Mn₂Pd₃Au₃ (Pmmm, no. 47) by SOGGA11 → mean atomic volume 16.1 Å^3/atom
RuAuNi4Si6 (Pmm2) by DFT (PBEsol) → mean atomic volume 12.4 Å^3/atom
TaCo₃ (R3̄m, no. 166) by PET-OMat-S (machine-learned potential) → mean atomic volume 12.0 Å^3/atom; vs experiment: volume 12.21 Å³/atom (diffraction)
TaMn2B4 (Immm) by PET-OMat-S (machine-learned potential) → mean atomic volume 8.8 Å^3/atom
R-Nb2O5 (C2/m), +0.75% biaxial strain in the (100) plane by DFT (r2SCAN) → mean atomic volume 14.1 Å^3/atom; vs experiment: unstrained Nb2O5 (C2/m): volume 14.64 Å³/atom (diffraction)
SrPtGa₂Si (I4mm, no. 107) by DFT (PBEsol) → mean atomic volume 19.4 Å^3/atom
Na₂HgSnSe₄ (I4̄2m, no. 121) by DFT (PBEsol) → mean atomic volume 24.8 Å^3/atom
AgSb2Se4 (R-3m) by SCAN+rVV10 → mean atomic volume 24.9 Å^3/atom
ordered Sn₀.₁₂₅Ge₀.₈₇₅Se₀.₅Te₀.₅ (Pm, no. 6) by r²SCAN+rVV10 → mean atomic volume 26.5 Å^3/atom
HfFePb₂O₆ (Fm3̄m, no. 225) by DFT (PBEsol) (remark: doubtful) → mean atomic volume 12.1 Å^3/atom
Y₂C₃N₆ (C2/m, no. 12) by DFT (r2SCAN) → mean atomic volume 12.7 Å^3/atom
C31H19N3 (Cc), at 4.5 GPa by rVV10 → mean atomic volume 8.3 Å^3/atom; vs experiment: C31H19N3 (Cc) at ambient pressure: volume 10.31 Å³/atom (102 K, diffraction)